Computed values

tetragonal CoSn$_2$ (No. 140), +3% biaxial strain in the (001) plane
functional: GGA-PBE
remark: without LO-TO splitting
top zone-centre optical mode: 205 1/cm

rock-salt TlCl (No. 225), on the lattice of KCl
functional: GGA-PBE
remark: without LO-TO splitting
top zone-centre optical mode: 84 1/cm
experimental value: unstrained TlCl (Pm-3m): zone-centre TO phonon = 63.71 cm⁻¹

trigonal ordered Si$_{0.125}$Ge$_{0.875}$ (No. 156)
functional: DFT-LDA
remark: without LO-TO splitting
top zone-centre optical mode: 397 1/cm

fluorite-type PtGa$_2$, +1.6% biaxial strain in the (001) plane
functional: GGA-PBE
remark: without LO-TO splitting
top zone-centre optical mode: 171 1/cm

monoclinic PbGeSiO$_6$ (No. 3)
functional: SevenNet-l3i5 (machine-learned potential)
remark: without LO-TO splitting
top zone-centre optical mode: 1049 1/cm

t-ZrO$_2$, +2.4% biaxial strain in the (001) plane
functional: CHGNet 0.3.0 (machine-learned potential)
remark: without LO-TO splitting
top zone-centre optical mode: 605 1/cm
experimental value: unstrained ZrO2 (tetragonal, P42/nmc): highest zone-centre phonon = 648 cm⁻¹ (powder, Raman spectroscopy)

trigonal HfGeSi$_2$Se$_8$ (No. 156)
functional: MACE-MPA-0 (machine-learned potential)
remark: without LO-TO splitting
top zone-centre optical mode: 431 1/cm

cubic AlAs, at 2 GPa
functional: GGA-PBE
remark: without LO-TO splitting
top zone-centre optical mode: 357 1/cm
experimental value: AlAs (zinc blende, F-43m) at ambient pressure: highest zone-centre phonon = 363 cm⁻¹ (Raman)

tetragonal Hg$_2$HfSe$_4$ (No. 82)
functional: RPBE
remark: without LO-TO splitting
top zone-centre optical mode: 213 1/cm

hexagonal LiBaP (No. 189), +2.4% biaxial strain in the (0001) plane, other dimensions held
functional: GGA-PBEsol
remark: without LO-TO splitting
top zone-centre optical mode: 275 1/cm

galena (PbS), at 6 GPa
functional: r²SCAN
remark: without LO-TO splitting
top zone-centre optical mode: 108 1/cm
experimental value: PbS (Fm-3m) at ambient pressure: highest zone-centre phonon = 65 cm⁻¹ (at 300 K)

C40 WSi$_2$, +1% biaxial strain in the (11-20) plane
functional: PET-MAD-S 1.6 (machine-learned potential)
remark: without LO-TO splitting
top zone-centre optical mode: 421 1/cm
experimental value: WSi2 (I4/mmm): highest zone-centre phonon = 450 cm⁻¹ (film, Raman scattering)

monoclinic YAl$_3$O$_6$ (No. 6)
functional: MACE-MPA-0 (machine-learned potential)
remark: without LO-TO splitting
top zone-centre optical mode: 778 1/cm

orthorhombic ordered Mg$_{0.4}$Cd$_{0.6}$S$_{0.8}$Se$_{0.2}$ (No. 44)
functional: PET-OMat-S (machine-learned potential)
remark: without LO-TO splitting
top zone-centre optical mode: 294 1/cm

cubic VZn$_3$ (No. 221), -3% biaxial strain in the (001) plane
functional: SevenNet-0 (machine-learned potential)
remark: without LO-TO splitting
top zone-centre optical mode: 228 1/cm

InPb2N (P63/mmc)
functional: MACE-MPA-0 (machine-learned potential)
remark: without LO-TO splitting
top zone-centre optical mode: 172 1/cm